Simulation summary

According to DFT-PBEsol, orthorhombic ordered Hf0.75Zr0.25O2 (space group Amm2) (ε = -2.4% along [010], all other strain components zero) (remark: doubtful: the result may have an error that comes from the set-up or the analysis) has a mean electron mass of 0.96 m_e.
At the DFT (LDA) level, Ga2Al2N3As (space group Cm) (+2% biaxial strain in the (010) plane) shows a longest distance from Al to its first shell of neighbours of 2.142 Å and a strain normal to the (010) plane of -1.579 %.
As measured, unstrained TiO2 (rutile, P42/mnm) has a smallest direct gap of 3.2 eV. At the r²SCANh level, rutile TiO2 (ε_[001] = -2.4%, uniaxial) shows a calculated smallest direct gap of 3.079 eV.
At the PET-OMat-S (machine-learned potential) level, tetragonal ordered Hf0.5Ti0.5N (space group P4/mmm) (ε_biax = +0.5% in the (100) plane) shows a volume of 10.8 Å³/atom.
According to DFT (LDA), SnBiSbSe4 (space group R3m) has an energy of formation of -0.13 eV/atom.
In the lab, LaVO3 (perovskite, Pnma) shows an optical gap of 1.0 eV (approximate value). According to rSCAN, LaVO3 (space group R-3c) has a calculated band gap of 0.00 eV.
At the DFT-PBEsol level, LiCaAgAl (space group F-43m) shows an energy of formation of -0.16 eV/atom.
According to DFT (LDA), orthorhombic ordered AlP0.25As0.75 (space group Pmm2) has a calculated smallest direct gap of 1.376 eV.
At the PET-OMat-S (machine-learned potential) level, hexagonal Sn2Ru3La (space group P6/mmm) shows a shear modulus (Hill average) of 54.59 GPa, a Young's modulus (Hill average) of 144.0 GPa, an elastic constant C11 of 175.6 GPa, an elastic constant C12 of 97.44 GPa, an elastic constant C13 of 102.2 GPa and an elastic constant C33 of 260.6 GPa.
According to DFT-PBEsol, orthorhombic Ge7C (space group Pmn2_1) has a shear modulus (Hill average) of 50.16 GPa, a Young's modulus (Hill average) of 124.3 GPa, a Poisson's ratio (Hill average) of 0.239, a Vickers hardness (empirical estimate) of 7.574 GPa, a longitudinal speed of sound in a polycrystal of 5.168 km/s and a transverse speed of sound in a polycrystal of 3.028 km/s.
According to DFT-PBEsol, cubic MoZnBa2O6 (space group Fm-3m) (pressure: 4.5 GPa) has a calculated band gap of 2.22 eV.
At the DFT-PBEsol level, tetragonal HgSnSe2 (space group P-4m2) shows a density of 6.049 g/cm³, a mean distance to the nearest neighbour of 2.726 Å, a lattice constant a of 4.471 Å, a lattice constant c of 6.554 Å and a mean distance from the Sn site to its 4 nearest neighbours of 2.872 Å.
At the DFT (r2SCAN) level, hexagonal BiMoF (space group P-6m2) shows a density of states within about 0.2 eV of the Fermi level of 0.791 states/eV per atom, a spin polarisation near the Fermi level of 53.25 % and a largest spin moment on one atom of 1.845 μB.
According to DFT (r2SCAN), hcp Li (ε_biax = +3.6% in the (11-20) plane) (remark: without LO-TO splitting) has a top optical phonon of 292 cm-1.
Experiment gives GaAgO2 (Pna21) a volume of 13.59 Å³/atom (293 K, diffraction). According to PBE+D3(BJ), tetragonal GaAgO2 (space group P4/mmm) (remark: doubtful) has a volume of 12.9 Å³/atom.
At the MACE-MPA-0 (machine-learned potential) level, trigonal InB5N2Sb4 (space group P3m1) shows a volume of 16.6 Å³/atom.
At the DFT (r2SCAN) level, tetragonal SnHfPb2O6 (space group P4/mmm) shows a mean electron mass of 0.30 m_e.
At the DFT-PBEsol level, tetragonal AlGe2TaO6 (space group P4/mmm) (remark: doubtful) shows a hole mass (harmonic mean over directions) of 0.434 m_e.
At the DFT-PBEsol level, monoclinic NiPt3GeSi3 (space group Pm) (ε_[100] = -2%, uniaxial) shows a longest distance from Ge to its first shell of neighbours of 2.766 Å and a mean transverse strain of 0.683 %.
According to PET-OMat-S (machine-learned potential), monoclinic Co2Pd3CrO6 (space group C2/m) (ε_biax = +1.5% in the (001) plane) has an energy relative to the unstrained cell of 4.547 meV/atom and a mean in-plane stress, positive in tension of 4.292 GPa.
At the DFT (LDA) level, trigonal TiZrHfTe6 (space group P3m1) (ε_biax = +0.75% in the (0001) plane) shows a density of states within about 0.2 eV of the Fermi level of 0.388 states/eV per atom.
According to PBE+U, trigonal Mn2TiCa3O9 (space group P-3m1) has a lattice constant a of 5.425 Å and a lattice constant c of 13.51 Å.
According to DFT-PBE, CuInAl (space group F-43m) has a density of 6.022 g/cm³, a mean distance to the nearest neighbour of 2.639 Å, a lattice constant a of 6.096 Å and a mean distance from the Cu site to its 8 nearest neighbours of 2.639 Å.
At the DFT-PBEsol level, monoclinic Nb3Zr3CN5 (space group Cm) shows a density of states within about 0.4 eV of the Fermi level of 0.354 states/eV per atom.
According to hybrid DFT (HSE06), a free-standing 2D crystal of GeSe (+1% in-plane biaxial strain) has a calculated smallest direct gap of 3.248 eV.
According to DFT-PBEsol, monoclinic GaInY6N8 (space group C2/m) (remark: doubtful) has a mean electron mass of 0.31 m_e.
At the PBEsol+D3 level, a free-standing 2D crystal of CdI2 (+3% in-plane biaxial strain) shows an ionization energy of 6.28 eV.
At the GLLB-SC level, GaZrTaO6 (space group P42nm) (at 7.5 GPa) shows a mean electron mass of 1.07 m_e.
At the DFT (LDA) level, hexagonal Mo2ZrN3 (space group P6_322) (ε_biax = -2.4% in the (11-20) plane) shows a volume of 10.1 Å³/atom.
Experimentally, SiO2 (P3121) has a volume of 12.58 Å³/atom (diffraction). According to DFT (r2SCAN), tetragonal SiO2 (space group I4/mmm) has a volume of 17.4 Å³/atom.
Experiment gives RuSb2 (Pnnm) a = 5.951, b = 6.674, c = 3.179 Å (X-ray diffraction, on the paper's own axes). Experiment gives unstrained RuSb2 (loellingite, Pnnm) a density of 9.063 g/cm³ (298 K). According to DFT-PBEsol, marcasite-type RuSb2 (ε_biax = +0.75% in the (100) plane) has a lattice constant a of 5.925 Å, a lattice constant b of 6.710 Å, a lattice constant c of 3.200 Å, a density of 8.997 g/cm³, a mean distance to the nearest neighbour of 2.626 Å and a shortest distance from Ru to its first shell of neighbours of 2.626 Å.
At the PET-OMat-S (machine-learned potential) level, trigonal Nb2BiSbS4 (space group P-3m1) (ε_biax = +1% in the (0001) plane) shows an energy relative to the unstrained cell of 2.746 meV/atom and a mean in-plane stress, positive in tension of 1.994 GPa.